Computed values

formula & symmetry & case & functional & remark & result & expt. \\
\hline
Rb$_{2}$MgCdF$_{6}$ & #225 & (001) in-plane biaxial strain of +2.25% & LDA & - & calculated E$_{g}$ (direct) 4.761 eV & - \\
CuInSTe & I212121 & - & r²SCAN+SOC & doubtful: the gap is so narrow that the bands may be crossed or inverted & calculated E$_{g}$ (direct) 0.115 eV & - \\
Ba2InPO6 & Fm-3m & - & HSE06 & - & calculated E$_{g}$ (direct) 2.302 eV & - \\
Ca$_{2}$STe & #123 & - & DD-PBE0 & - & calculated E$_{g}$ (direct) 2.823 eV & - \\
Sr$_{2}$SeS$_{2}$ & #12 & lattice fixed to that of Ba$_{2}$SeS$_{2}$ & LDA & - & calculated E$_{g}$ (direct) 1.324 eV & - \\
MgZnS$_{2}$ & #156 & (0001) in-plane biaxial strain of +1.2% & vdW-DF3-opt2 & - & calculated E$_{g}$ (direct) 2.222 eV & - \\
r-boron nitride & - & external pressure of 1.5 GPa & DD-r²SCANH & - & calculated E$_{g}$ (direct) 7.206 eV & BN (hexagonal (h-BN), P63/mmc): smallest direct gap = 6.4 eV (film, 300 K, photocurrent spectroscopy) \\
hexagonal Sb2Te & P-3m1 & +0.8% uniaxial strain along [1-100] & HISS & doubtful & calculated E$_{g}$ (direct) 0.213 eV & - \\
Sc3AlN4 & I4/mmm & +1% biaxial strain in the (001) plane & HSE06 & - & calculated E$_{g}$ (direct) 1.407 eV; strain energy 2.661 meV per atom; mean in-plane stress σ$_{∥}$ (positive = tensile) 4.099 GPa & - \\
PbSnSeTe & #38 & - & HSE12s & - & calculated E$_{g}$ (direct) 0.705 eV & - \\
YTeBr & Pmmn & +2% biaxial strain in the (001) plane, other dimensions held & GW (G0W0 from HSE06) & - & calculated E$_{g}$ (direct) 3.026 eV & - \\
Ba2ScAuO6 & Fm-3m & - & HISS & - & calculated E$_{g}$ (direct) 3.810 eV & - \\
ZnO2 & Pa-3 & +1% biaxial strain in the (110) plane & QSGW & - & calculated E$_{g}$ (direct) 6.409 eV & - \\
barium yttrium oxide & #227 & - & r²SCAN50 & - & calculated E$_{g}$ (direct) 8.370 eV & - \\
KY$_{2}$NbO$_{6}$ & #12 & - & HSE06 & - & calculated E$_{g}$ (direct) 5.470 eV & - \\
Ca$_{2}$Cu$_{2}$AsSb & #187 & +2.4% (10$\bar{1}$0) biaxial strain, out-of-plane dimension fixed & HSE06 & doubtful & calculated E$_{g}$ (direct) 0.331 eV & - \\